Formula  Space group  Case  Theory  Remark  Result  observed
half-Heusler TiNiSn  -  -  DFT (PBEsol)  -  Hill-averaged shear modulus G_H 73.88 GPa; polycrystalline Young's modulus (Hill) 188.1 GPa; C11 244.0 GPa; C12 85.23 GPa; C44 70.42 GPa  shear modulus 67.5 GPa (half-Heusler, isotropic polycrystal, printed as c44, RUS), Young's modulus 171.6 GPa
Pt2Co2GeSi3  Pm  +2.4% biaxial strain in the (001) plane, other dimensions held  DFT (PBEsol)  doubtful  E_strain 20.81 meV atom⁻¹  -
tetragonal LaLuIn2O6  I-42m  fixed LaLuSc2O6 cell  r2SCAN meta-GGA  -  average nearest-neighbour interatomic distance 2.122 Å; average of the 6 shortest interatomic distances from the In site 2.073 Å  -
corundum (Al2O3)  -  at 10 GPa  rigid-ion Morse (force field)  -  volume 8.1 Å³ per atom  Al2O3 (R-3c) at ambient pressure: volume 8.49 Å³/atom (diffraction)
ordered Sn0.5Ge0.5Se  -  2D sheet, biaxial strain ε_∥ = +1.2%  rev-vdW-DF2  -  valence band maximum below the vacuum level 5.12 eV  -
ordered In0.5Ga0.5Se0.25S0.25Te0.5  -  2D sheet  DFT (PBE)  -  theoretical lowest direct band-gap energy E_dir 1.595 eV  -
orthorhombic LaTaO4  Cmc2_1  under biaxial strain of +3% in the (001) plane  DFT (PBE)  -  E_strain 16.29 meV atom⁻¹; direction-averaged in-plane stress σ_ip (positive for tension) 6.281 GPa  -
hexagonal MoVP2Br2  P-6m2  -  rev-vdW-DF2  -  density of electronic states g(E) within roughly 0.2 eV on either side of the Fermi level 0.992 states/eV per atom  -
rhombohedral BiSbTe3  R-3m  -  PET-OMAD-S+D3(BJ) (machine-learned potential)  -  volume 30.6 Å³ per atom  -
tetragonal BaTiO3  P4mm  -3% biaxial strain in the (100) plane  LAK  -  effective mass of electrons 0.72 m_0  BaTiO3 (P4mm): electron mass 6.5 m_e (n-type)
hexagonal Na2S  P6_3/mmc  -  PBE+D4  -  B_0 30 GPa  Na2S (antifluorite, Fm-3m): bulk modulus 49.4 GPa
monoclinic PbSiGe  Cm  fixed SnSiGe cell  r2SCAN+SOC  -  density of electronic states g(E) within roughly 0.2 eV on either side of the Fermi level 0.063 states/eV per atom  -